Computed values

1. Ni2CoPt12 (space group I4/m): BEEF-vdW (remark: doubtful: it includes the strain energy of another functional's geometry) formation energy per atom 0.01 eV per atom
2. Sr2PbO4 (space group I4/mmm): BEEF-vdW electron effective mass m* 0.42 m_e
3. Mn2CaSb2 (space group P-3m1): PBEsol (remark: not the ground state; doubtful) length of lattice vector a 4.187 Å, c 7.574 Å [lab value: a = 4.536, c = 7.493 Å (single crystal, single-crystal XRD)]
4. V2NiCoSb4 (space group P312): r2SCAN volume 19.5 Å^3/atom
5. H8TiN2F6 (space group P-3m1): HSE06+D3 energy at which optical absorption first reaches 10 per micrometre 7.315 eV, reflectivity R(λ = 589 nm) 3.901 %, RI at 589 nm 1.492, Im(ñ) at 589 nm 0.000, RI at 193 nm 1.700, Im(ñ) at 193 nm 0.000
6. SnMg2SiN4 (space group I-42m), at 3 GPa: EV93 electron effective mass m* 0.26 m_e
7. La2AsTe (space group P6_3/mmc): MACE-MPA-0 (machine-learned potential) (remark: without LO-TO splitting) highest Γ-point phonon frequency 152 cm-1
8. Sr2LuBiO6 (space group C2/m), +0.8% biaxial strain in the (010) plane: PBEsol computed direct gap E_g,dir 1.977 eV
9. Rb2Cs4SbP (space group P-6m2): r2SCAN0 volume 48.4 Å^3/atom
10. MoNb3Se2Te6 (space group P3m1), -1% uniaxial strain along [1-100]: r2SCAN+rVV10 length of lattice vector a 3.567 Å, c 27.56 Å, mass per unit volume 7.052 g/cm^3, nearest-neighbor distance averaged over all atoms 2.726 Å, minimum first-shell coordination distance d_min of Te 2.720 Å, longest Te–X distance (X = first-shell neighbor) 2.789 Å
11. Y2Pt10In3Ga (space group Amm2): SCAN+rVV10 D(E) averaged from about 0.4 eV below to about 0.4 eV above E_F 0.283 states/eV per atom
12. CdPb5Se3Te3 (space group P3m1): MACE-MPA-0 (machine-learned potential) G_VRH 13.34 GPa, Young's modulus (Voigt–Reuss–Hill average) 36.25 GPa, elastic stiffness coefficient c11 55.18 GPa, elastic stiffness coefficient c12 38.90 GPa, elastic stiffness coefficient c13 33.60 GPa, elastic stiffness coefficient c33 62.41 GPa
13. Fe6TiGe4Si2 (space group P6/mmm): r2SCAN magnetic moment per atom 0.00 μB per atom
14. CaLaIrZn (space group Amm2), -2.25% uniaxial strain along [001]: rev-vdW-DF2 D(E) averaged from about 0.2 eV below to about 0.2 eV above E_F 0.669 states/eV per atom, mean Fermi speed 3.662 10⁵ m/s
15. MnCr3Se8 (space group R-3m): HSE06 largest local spin magnetic moment μ_spin 3.621 Bohr magnetons
16. BaKSb (space group P-62m): PET-OMat-S (machine-learned potential) volume 41.8 Å^3/atom
17. Ga7InTe3Se5 (space group P3m1), +1.5% biaxial strain in the (0001) plane: HSE06+D3 volume 28.3 Å^3/atom
18. PPbF7 (space group P-1): HSE06 computed band gap 7.21 eV
19. Zn2Au2Co2ZrHf (space group P-4m2): LDA magnetic moment per atom 0.11 μB per atom
20. SnBa4Ge3O12 (space group P1), +1% biaxial strain in the (001) plane: r2SCAN volume 17.6 Å^3/atom
21. LiRbGeF6 (space group P312), +3% biaxial strain in the (11-20) plane, other dimensions held: HSE06 nearest-neighbor distance averaged over all atoms 1.957 Å, minimum first-shell coordination distance d_min of Li 2.059 Å, longest Li–X distance (X = first-shell neighbor) 2.111 Å
22. In2Ga3P4Sb (space group R3m): PBEsol+D3 (remark: doubtful: it includes the strain energy of another functional's geometry) formation energy per atom -0.21 eV per atom
23. SrSbAsO6 (space group P-31m): PBEsol (remark: doubtful) directional harmonic mean hole mass ⟨1/m_h*⟩⁻¹ 4.168 m_e
24. L10 MnGa (space group P4/mmm): PBEsol (remark: not the ground state) mass per unit volume 8.083 g/cm^3, nearest-neighbor distance averaged over all atoms 2.570 Å, length of lattice vector a 2.786 Å, c 3.299 Å, average of the 12 shortest interatomic distances from the Ga site 2.642 Å
25. ZnCu (space group Pmmn): SCAN+rVV10 (remark: doubtful) mean Fermi speed 11.63 10⁵ m/s
26. Au3Ni4 (space group C2/m), no spin: TM D(E) averaged from about 0.4 eV below to about 0.4 eV above E_F 1.888 states/eV per atom
27. Al3Sc2BN6 (space group R3), +1% biaxial strain in the (0001) plane: SOGGA electron effective mass m* 1.43 m_e
28. RuSi (space group P2_1/c): r2SCAN computed band gap 0.00 eV [lab value: RuSi (P213): band gap = 0.31 eV (activated resistivity)]
29. Zn3Hg2Se4Te (space group R3m), at 6 GPa: r2SCAN50 computed direct gap E_g,dir 3.129 eV
30. Co6TaTi (space group Fm-3m): r2SCAN formation energy per atom -0.08 eV per atom
31. C12H12S4 (space group P21/c), at 2 GPa: r2SCAN+D3(BJ) computed direct gap E_g,dir 1.345 eV
32. CuCsGeF6 (space group P312): PET-MAD-S 1.6 (machine-learned potential) formation energy per atom -2.49 eV per atom